{"compound": "ordered Mg0.25Zn0.75Te", "space_group": "I-42m", "method": "r2SCANh", "calculated least direct gap [eV]": 2.53, "calculated band gap with spin-orbit coupling [eV]": 2.25, "density [g/cm³]": 5.09, "energy above competing phases [meV/atom]": 13, "lab value": "Mg0.25Zn0.75Te (alloy, F-43m): band gap = 2.4 eV (UV-vis-NIR transmittance)"}
{"compound": "Na4S5Zn3", "space_group": "Pnma", "method": "HSE06", "calculated least direct gap [eV]": 3.21}
{"compound": "TlTeI3", "space_group": "P1", "method": "HSE06", "calculated least direct gap [eV]": 2.16}
{"compound": "AlCuSTe", "space_group": "Cc", "method": "r2SCANh", "calculated least direct gap [eV]": 2.50, "calculated band gap with spin-orbit coupling [eV]": 2.47, "density [g/cm³]": 4.62, "energy above competing phases [meV/atom]": 45}
{"compound": "ordered Sb2Se2.625S0.375", "space_group": "P-1", "method": "HSE06+D3", "calculated least direct gap [eV]": 1.42, "calculated band gap with spin-orbit coupling [eV]": 1.31, "density [g/cm³]": 6.07, "energy above competing phases [meV/atom]": 1}
{"compound": "chalcopyrite BeSiAs2", "space_group": "I-42d", "method": "r2SCAN", "calculated least direct gap [eV]": 1.34}
{"compound": "DyNO4", "space_group": "Aem2", "method": "r2SCANh", "remark": "4f levels left out", "calculated least direct gap [eV]": 4.54, "calculated band gap with spin-orbit coupling [eV]": 4.43}
{"compound": "chalcopyrite AgAlSe2", "method": "HSE06", "calculated least direct gap [eV]": 2.31, "lab value": "band gap = 2.55 eV (chalcopyrite)"}
{"compound": "Zn2OS", "space_group": "I-42d", "method": "r2SCAN", "calculated least direct gap [eV]": 1.72}
{"compound": "CdMgS4Zn2", "space_group": "I-42m", "method": "r2SCAN", "calculated least direct gap [eV]": 2.62}
{"compound": "double perovskite Ca2O6ScTa", "method": "r2SCANh", "calculated least direct gap [eV]": 5.24, "calculated band gap with spin-orbit coupling [eV]": 5.17, "density [g/cm³]": 5.51, "energy above competing phases [meV/atom]": -32}
{"compound": "Na2[B(OH)4]Cl", "space_group": "P4/nmm", "method": "HSE06", "calculated least direct gap [eV]": 6.79}
{"compound": "Ga2GeS", "space_group": "I-42d", "method": "HSE06", "calculated least direct gap [eV]": 1.47, "density [g/cm³]": 4.55, "energy above competing phases [meV/atom]": 20}
{"compound": "AgGaSe4Zn2", "space_group": "I-42m", "method": "HSE06", "calculated least direct gap [eV]": 1.77, "density [g/cm³]": 5.37, "energy above competing phases [meV/atom]": 8}
{"compound": "ordered Zr0.5Ti0.5S3", "space_group": "Pm", "method": "HSE06", "calculated least direct gap [eV]": 1.50}
{"compound": "defect chalcopyrite Ga2Te4Zn", "space_group": "I-4", "method": "HSEsol", "calculated least direct gap [eV]": 1.95, "calculated band gap with spin-orbit coupling [eV]": 1.43, "density [g/cm³]": 5.72, "energy above competing phases [meV/atom]": -18, "lab value": "band gap = 1.35 eV (defect chalcopyrite, 298 K, structure uncertain), band gap = 1.35 eV (defect chalcopyrite, 298 K, structure assignment uncertain), density = 5.67 g/cm³ (defect chalcopyrite, structure assignment uncertain)"}